First-principles data

crystal & space group & theory & result \\
\hline
lanthanum orthoborate (LaBO₃) & No. 15 & an estimate of Ce³⁺'s light (r²SCAN+U ΔSCF and a learned potential's force constants) & estimated Stokes shift of the Ce³⁺ emission 0.19 eV; est. emission FWHM per band (Ce³⁺ doublet, 300 K) 187 meV \\
BaHo₂Te₄ & No. 62 & r²SCAN+rVV10 & shear modulus G 24 GPa; Young's modulus 61 GPa \\